| compound | symmetry | case | experiment | method | result |
|---|---|---|---|---|---|
| TlBiF6 | Amm2 | - | - | r2SCAN | volume 12.7 Å³/atom |
| orthorhombic NiHf5TmGe2 | Amm2 | - | - | r2SCAN | density 11.92 g/cm³; energy above competing phases 81 meV/atom; states at Fermi level 0.85 per eV per atom |
| monoclinic Hg3O5S | Cm | - | - | r2SCAN | magnetic moment 0.00 μB/atom |
| trigonal Mn2BrCl3 | P-3m1 | - | - | PBE | density 3.55 g/cm³; energy above competing phases 49 meV/atom; cohesive energy 3.23 eV/atom |
| orthorhombic AuNa2Sb | Cmcm | - | - | r2SCAN+rVV10 | calculated least direct gap 0.56 eV |
| Ag3PO4 | Cmc21 | - | Ag3PO4 (P-43n): density 6.37 g/cm³ | LDA | density 6.60 g/cm³ |
| K2AgI3 | Pnma | - | - | HSEsol | formation energy -1.20 eV/atom |
| cubic AlMoMn2 | Fm-3m | double counting: fixed, kelvin: 600 | - | PBEsol+DMFT at 600 K with a fixed double counting | magnetic ions' share of the states at the poorer edge of the gap by DMFT, taken as 0 if there is no gap or a wide band sets it 0.0 % |
| orthorhombic La2SiN3H | Immm | - | - | r2SCAN | magnetic moment 0.00 μB/atom |
| rhombohedral HfMgO3 | R-3 | - | - | r2SCANh | volume 11.4 Å³/atom |
| monoclinic Fe4LiS5 | P2/c | - | - | r2SCAN | formation energy -0.68 eV/atom |
| orthorhombic Rh3YSi2 | Imma | - | - | r2SCAN | magnetic moment 0.00 μB/atom |
| tetragonal ZnOsCoV | P4/nmm | - | - | r2SCAN | formation energy -0.17 eV/atom |
| tetragonal AlKSe2 | I4/mcm | - | - | r2SCAN | electronic permittivity by r2SCAN 4.53 |
| tetragonal Co2PaSi2 | I4/mmm | - | - | PBE | density 9.07 g/cm³; energy above competing phases -87 meV/atom; cohesive energy 5.98 eV/atom; states at Fermi level 0.87 per eV per atom |
| NaIrPtB2 | Fdd2 | - | - | PBE | formation energy -0.36 eV/atom |
| triclinic Al3ZnSiN5 | P1 | - | - | r2SCAN | shear modulus 129 GPa; Young's modulus 322 GPa |
| LaCuMgSeS2 | Cmcm | - | - | HSE06 | calculated least direct gap 2.12 eV |
| orthorhombic AgLiS | Fddd | - | - | HSE06 | calculated least direct gap 2.22 eV |
| cubic Ir2ZnTe4 | Fd-3m | - | - | a Pourbaix diagram (r2SCAN, with tabulated energies of ions and oxides) | largest share of its atoms other than O and H that dissolve or leave as gas at pH 7 from −0.7 to 0.7 V 71 %; volume of the solids with oxygen that it turns into where it is least stable at pH 7 from −0.7 to 0.7 V, over its own 0.0; largest driving force to decompose in water at pH 7 from −0.7 to 0.7 V 0.45 eV per atom |
| PbSnSeS | Pmn21 | - | - | HSE06 | calculated least direct gap 1.45 eV |
| tetragonal SnPtPd2 | P4/mmm | - | - | r2SCAN | formation energy -0.48 eV/atom |
| CrB-type VB | Cmcm | - | - | PBE | magnetic moment 0.00 μB/atom |
| Pt2NiAl | Fm-3m | - | - | r2SCAN | magnetic moment 0.11 μB/atom |